Computed values

## 2H-WS2 (P63/mmc), sheet, 1 layer
PW91 results
ionisation energy: 5.8 eV
observed: WS2 (R3m): ionisation energy 5.74 eV (film, 1 layer)

## Ir$_2$MoZrSi$_2$ (Pmc2$_1$)
DFT-PBEsol results
V/N: 15 Å³ per atom

## (010) LiAuTe$_4$ surface (P2/c), d$_{slab}$ = 4.4 Å
DFT-PBEsol results
ionisation energy: 5.0 eV

## galena (lead(II) sulfide) (Fm$\bar{3}$m)
DFT-HSE06 results
calculated minimum direct band gap: 0.941 eV
observed: smallest direct gap 0.41 eV (rocksalt, 300 K)

## InTl (Imma)
PW91 results
DOS within ~0.2 eV of E$_F$: 0.558 states/eV per atom

## ordered Si$_{0.875}$Ge$_{0.125}$ (Cm), P-for-Ge substitution, sublattice concentration 1/4
PET-OMat-S (machine-learned potential) results
substitutional energy: 0.0 eV

## AlGaNAs (P3m1)
r2SCAN+D3(BJ) results
remark: doubtful
DOS within ~0.4 eV of E$_F$: 0.093 states/eV per atom

## NaCl-type barium sulfide, neutral missing Ba atom, periodic cell with 32 atoms
DFT-r2SCAN results
cell spin magnetic moment: 1.987 Bohr magnetons
largest local magnetic moment (spin contribution): 0.174 Bohr magnetons